DFT results

crystal	symmetry	system	theory	remark	result	observed
Ni2Co3Ru5	No. 38	Amm2 atomic arrangement with 60% mixed pairs	r²SCAN	-	density of states within about 0.2 eV of the Fermi energy 1.086 states/eV per atom; degree of spin polarisation around E_F -17.56 %; maximum atom-resolved spin moment 1.909 μB	-
MnAl6Si2	No. 189	-	WC	-	density of states within about 0.2 eV of the Fermi energy 0.334 states/eV per atom	-
Cu2HgSnS3Te	Cm	+1.8% shear strain between [001] and [010]	optB88-vdW	doubtful: the average over energy may be far from the value at the Fermi level itself, and can even change the other way	density of states within about 0.2 eV of the Fermi energy 0.043 states/eV per atom	-
AgNi2AlTe4	No. 121	-	LDA	-	density of states within about 0.2 eV of the Fermi energy 0.638 states/eV per atom	-
Y3ScGeBiSe2	No. 6	cell parameters taken from Y3ScGeBiTe2	r2SCAN+SOC	-	density of states within about 0.2 eV of the Fermi energy 0.331 states/eV per atom	-
NdPd2Sn2	No. 139	uniaxial strain ∥ [100]: -1%	HSE	doubtful	density of states within about 0.2 eV of the Fermi energy 0.436 states/eV per atom; degree of spin polarisation around E_F -5.51 %	-
ReNi7	No. 225	-	r²SCAN	-	density of states within about 0.2 eV of the Fermi energy 1.258 states/eV per atom; degree of spin polarisation around E_F -24.23 %; maximum atom-resolved spin moment 0.903 μB	-
La3S4	No. 65	-	r²SCAN	-	density of states within about 0.2 eV of the Fermi energy 0.314 states/eV per atom; VRH shear modulus G 30.26 GPa; Young's modulus E in the Hill approximation 76.65 GPa; polycrystalline Poisson's ratio ν (Hill average) 0.267; aggregate compressional wave velocity V_P 4.636 km s⁻¹; isotropic aggregate V_S 2.616 km s⁻¹	-
IrRhSi2	No. 11	-0.5% (010) biaxial strain	AM05	doubtful: the average over energy may be far from the value at the Fermi level itself, and can even change the other way	density of states within about 0.2 eV of the Fermi energy 0.363 states/eV per atom	-
TbAgS2	No. 166	-	r²SCAN	-	density of states within about 0.2 eV of the Fermi energy 1.196 states/eV per atom; ⟨v_F⟩ 0.517 10⁵ m/s; degree of spin polarisation around E_F -100 %; maximum atom-resolved spin moment 5.784 μB	-
B19 TiAu	No. 51	-	MS2	-	density of states within about 0.2 eV of the Fermi energy 0.794 states/eV per atom; ⟨v_F⟩ 3.477 10⁵ m/s; degree of spin polarisation around E_F 10.71 %; maximum atom-resolved spin moment 0.902 μB	ordered moment 0.15 μB (orthorhombic Pmma, for Ti, neutron diffraction)
Co5Ge	No. 164	pressurized to 5 GPa	GGA-PBEsol	-	density of states within about 0.2 eV of the Fermi energy 1.399 states/eV per atom; degree of spin polarisation around E_F -65.75 %; maximum atom-resolved spin moment 1.637 μB	-
AuCd-type MoPt	-	-1.5% (001) biaxial strain	HSEsol	-	density of states within about 0.2 eV of the Fermi energy 0.383 states/eV per atom; ⟨v_F⟩ 6.084 10⁵ m/s	-
Ba2Pt4GeSb3	No. 115	+2.4% (110) biaxial strain	GGA-PBEsol	doubtful	density of states within about 0.2 eV of the Fermi energy 0.589 states/eV per atom	-
Pb2HfNbO6	No. 225	-	HSE	-	density of states within about 0.2 eV of the Fermi energy 0.406 states/eV per atom	-
Ca3LaSe4	No. 65	-	GGA-PBEsol	-	density of states within about 0.2 eV of the Fermi energy 0.260 states/eV per atom	-
V4Fe5Al	No. 123	-	GGA-PBEsol	-	density of states within about 0.2 eV of the Fermi energy 1.029 states/eV per atom; degree of spin polarisation around E_F 60.07 %; maximum atom-resolved spin moment 0.943 μB	-
Ru2Co4Cu	No. 160	-	GGA-PBEsol	-	density of states within about 0.2 eV of the Fermi energy 1.307 states/eV per atom; degree of spin polarisation around E_F -24.27 %; maximum atom-resolved spin moment 1.619 μB	-
Zr3TaIn2C2	P3m1	-	vdW-DF3-opt1	-	density of states within about 0.2 eV of the Fermi energy 0.351 states/eV per atom	-
Hf6Sb2As	No. 189	-	MS-B86bl	-	density of states within about 0.2 eV of the Fermi energy 0.804 states/eV per atom	-
Ti2SiMoC4	No. 156	-	r²SCAN	-	density of states within about 0.2 eV of the Fermi energy 0.268 states/eV per atom; VRH shear modulus G 66.89 GPa; Young's modulus E in the Hill approximation 180.3 GPa; elastic stiffness constant C11 306.4 GPa; elastic stiffness constant C12 140.0 GPa; elastic stiffness constant C13 132.6 GPa	-
NiAl3	Pmmm	-1.6% biaxial strain in the (001) plane	vdW-DF	-	density of states within about 0.2 eV of the Fermi energy 0.398 states/eV per atom; ⟨v_F⟩ 7.926 10⁵ m/s	-
In2Ga2SbTe3	No. 44	-	GGA-PBEsol	-	density of states within about 0.2 eV of the Fermi energy 0.346 states/eV per atom	-
SrCaMg2Zn2Ge4	C222	+1% uniaxial strain along [001]	r²SCAN	doubtful	density of states within about 0.2 eV of the Fermi energy 0.243 states/eV per atom	-
SmB5C	No. 99	-	SCAN+rVV10	-	density of states within about 0.2 eV of the Fermi energy 0.591 states/eV per atom; degree of spin polarisation around E_F 80.86 %; maximum atom-resolved spin moment 5.503 μB	-
V3B4	No. 71	pressurized to 4 GPa	rSCAN	-	density of states within about 0.2 eV of the Fermi energy 0.382 states/eV per atom	-
Rh2Al2Sn	P-3m1	-	LDA (VWN)	-	density of states within about 0.2 eV of the Fermi energy 0.442 states/eV per atom	-
PbPd6Bi	P4/mmm	-	GGA-PBEsol	doubtful: the k-mesh, or the interpolation on it, may be too coarse	density of states within about 0.2 eV of the Fermi energy 0.448 states/eV per atom	-
HfVCoSi2	No. 119	-	r²SCAN	doubtful: it relaxed to a cell whose proportions differ from the given one's by over 8%	density of states within about 0.2 eV of the Fermi energy 0.743 states/eV per atom; degree of spin polarisation around E_F -0.21 %; maximum atom-resolved spin moment 2.492 μB; orbital part of the moment on the most strongly magnetic element -0.057 μB	-
HfTi5Sn4	No. 83	+1.5% biaxial strain in (001), no Poisson relaxation	GGA-PBEsol	-	density of states within about 0.2 eV of the Fermi energy 0.946 states/eV per atom; energy difference ΔE with respect to the unstrained lattice 7.134 meV/atom; mean in-plane normal stress in the tension-positive convention 4.057 GPa	-
Ga3TiSn2N2	No. 156	-	r²SCAN	-	density of states within about 0.2 eV of the Fermi energy 0.349 states/eV per atom	-
Cu4SnSb	P4mm	-	LDA	-	density of states within about 0.2 eV of the Fermi energy 0.278 states/eV per atom	-